DFT results

rock salt-type Zn0.67Mg0.33O:Sr (8.33% of cations), zero stress, one Zn28Mg16Sr4O48 special quasirandom structure (SQS) / DFT (PBEsol) (remark: not checked against measurements) / cell length a: 4.337 Å
anatase TiO2 co-doped with 1 Zn and 2 Ta on Ti sites per 8 formula units, lowest-energy arrangement identified, unstressed, Cm, a ≤ b in the ideal anatase setting / r2SCAN+rVV10 (remark: not checked against measurements) / a-axis length: 3.797 Å / unit-cell dimension b: 3.808 Å / unit cell parameter c: 9.811 Å / Vf.u.: 35.47 Å3 / maximum deviation from 90° of the angles between lattice vectors: 0.1 degrees
layered hexagonal (held flat) AlN with La on 8.33% of the cation sites, clamped to the wurtzite phase's (0001) plane at +1% biaxial strain, one quasi-random Al44La4N48 cell / r2SCAN+rVV10 (remark: not checked against measurements) / cell length a: 3.211 Å / c lattice parameter: 4.643 Å
periodic stack of TiO2 and ZrO2 (110) layers sharing one rutile lattice, 3 and 1 cation planes in turn, stress-free, space group P1, the ideal rutile cell's axes a ≤ b / DFT-LDA (remark: not checked against measurements; the rutile cell can't hold a distortion that may lower it; functionals give different space groups) / a-axis length: 4.623 Å / unit-cell dimension b: 4.624 Å / unit cell parameter c: 3.017 Å / Vf.u.: 32.24 Å3 / maximum deviation from 90° of the angles between lattice vectors: 0.8 degrees
La-doped layered hexagonal Ga0.75Sc0.25N (4.17% of cation sites, layers held flat), zero stress, one Ga34Sc12La2N48 special quasirandom structure (SQS) / r2SCAN meta-GGA (remark: not checked against measurements) / cell length a: 3.454 Å / c lattice parameter: 4.666 Å
(Li, P)-codoped w-GaN with Li on 12.5% and P on 12.5% of cation sites, zero stress, one Ga36Li6P6N48 special quasirandom structure (SQS) / r2SCAN+rVV10 (remark: not checked against measurements) / cell length a: 3.151 Å / c lattice parameter: 5.151 Å
CsCl-type PdCu / DFT (PBEsol) / cell length a: 2.962 Å; vs observed: a = 2.988 Å (CsCl type)
wurtzite AlN with 16.7% La on the cation sublattice, film orientation (0001), +1% biaxial strain, Al40La8N48 simulation cell, one quasi-random structure / DFT-LDA (remark: not checked against measurements) / cell length a: 3.257 Å / c lattice parameter: 5.109 Å
Y-doped layered hexagonal Al0.75Sc0.25N (8.33% of cation sites, layers held flat), lattice-matched in plane to wurtzite (0001), biaxially strained by +3%, one SQS supercell (Al32Sc12Y4N48) / r2SCAN+rVV10 (remark: not checked against measurements) / cell length a: 3.382 Å / c lattice parameter: 4.427 Å
YPd2Si2 in I4/mmm / RPBE / cell length a: 4.1858 Å / unit-cell parameter c: 10.040 Å; vs observed: a = 4.128, c = 9.857 Å (powder, X-ray diffraction)
polar orthorhombic (Pca21) Hf0.5Zr0.5O2 with La on 12.5% of the cation sites and Ta on 12.5% of the cation sites, zero stress, one Hf12Zr12La4Ta4O64 special quasirandom structure (SQS) / DFT-LDA (remark: not checked against measurements; the polar phase is strongly distorted) / cell length a: 5.236 Å / cell length b: 5.062 Å / c lattice parameter: 5.094 Å
wurtzite Al0.75Sc0.25N with Zr on 6.25% of the cation sites and compensating vacancies on 2.08% of the cation sites, (0001) film at +2% biaxial strain, one quasi-random Al32Sc12Zr3N48 cell / r2SCAN+rVV10 (remark: not checked against measurements) / cell length a: 3.341 Å / c lattice parameter: 4.811 Å
Dy-doped layered hexagonal GaN (33.3% of cation sites, layers held flat), zero stress, one Ga32Dy16N48 special quasirandom structure (SQS) / DFT (PBEsol) (remark: not checked against measurements) / cell length a: 3.542 Å / c lattice parameter: 4.792 Å
Sc-doped layered hexagonal GaN (33.3% of cation sites, layers held flat), lattice-matched in plane to wurtzite (0001), biaxially strained by -1%, one SQS supercell (Ga32Sc16N48) / r2SCAN meta-GGA (remark: not checked against measurements) / cell length a: 3.271 Å / c lattice parameter: 4.979 Å
LaAg2 in Imma, axes labelled in order of increasing length, a to c / r2SCAN meta-GGA / cell length a: 4.836 Å / unit cell dimension b: 7.343 Å / unit-cell parameter c: 8.233 Å
(Mg, Ta)-codoped w-AlN with Mg on 25% and Ta on 12.5% of cation sites, film orientation (0001), -1% biaxial strain, Al30Mg12Ta6N48 simulation cell, one quasi-random structure / r2SCAN meta-GGA (remark: not checked against measurements) / cell length a: 3.189 Å / c lattice parameter: 5.109 Å